DFT results

Formula  Symmetry  Case  Theory  Remark  Result  measured
La3YSc4Sb4  I4mm  -  r²SCAN  -  a-axis lattice constant 6.311 Å; c-axis lattice parameter 16.87 Å; calculated density 5.795 g/cc; average nearest-neighbour interatomic distance 3.128 Å; shortest bond length from Sc to its first coordination sphere 3.053 Å; longest Sc–X distance (X = first-shell neighbor) 3.158 Å  -
H3S2  #1  -  HSE06+D3  -  a-axis lattice constant 4.210 Å; length of lattice vector b 5.861 Å; c-axis lattice parameter 7.151 Å; calculated density 1.342 g/cc; average nearest-neighbour interatomic distance 1.344 Å; shortest bond length from S to its first coordination sphere 1.337 Å  -
SrMn2Sb2  #164  -1% biaxial strain in the (0001) plane  GGA-PBEsol  not the ground state  a-axis lattice constant 4.217 Å; c-axis lattice parameter 7.959 Å; calculated density 5.976 g/cc; average nearest-neighbour interatomic distance 2.738 Å; shortest bond length from Sr to its first coordination sphere 3.271 Å; longest Sr–X distance (X = first-shell neighbor) 3.271 Å  unstrained SrMn2Sb2 (trigonal CaAl2Si2-type, P-3m1): a = 4.589, c = 7.753 Å (300 K, hexagonal setting, powder XRD)
Cr3MnSn2  #99  -  GGA-PBEsol  -  a-axis lattice constant 3.036 Å; c-axis lattice parameter 8.978 Å; calculated density 8.999 g/cc; average nearest-neighbour interatomic distance 2.537 Å; average nearest-neighbor distance around Mn (CN = 4) 2.475 Å  -
Be2Zn3Se4Te  #160  -1% biaxial strain in the (11-20) plane  HSE06  -  a-axis lattice constant 3.923 Å; c-axis lattice parameter 47.98 Å; calculated density 5.081 g/cc; average nearest-neighbour interatomic distance 2.364 Å; shortest bond length from Be to its first coordination sphere 2.203 Å; longest Be–X distance (X = first-shell neighbor) 2.423 Å  -
BaIrNiCu  #160  +1.6% biaxial strain in the (0001) plane  r²SCAN  -  a-axis lattice constant 4.304 Å; c-axis lattice parameter 16.10 Å; calculated density 8.711 g/cc; average nearest-neighbour interatomic distance 2.599 Å; shortest bond length from Ni to its first coordination sphere 2.491 Å; longest Ni–X distance (X = first-shell neighbor) 2.535 Å  -
MgLa2Zn3Al4  P-4m2  -  r²SCAN  -  a-axis lattice constant 4.345 Å; c-axis lattice parameter 11.02 Å; calculated density 4.839 g/cc; average nearest-neighbour interatomic distance 2.718 Å  -
ordered Zn0.25Hg0.75Se  #38  -  r²SCAN  -  a-axis lattice constant 4.271 Å; length of lattice vector b 10.67 Å; c-axis lattice parameter 10.24 Å; calculated density 6.994 g/cc; average nearest-neighbour interatomic distance 2.561 Å  -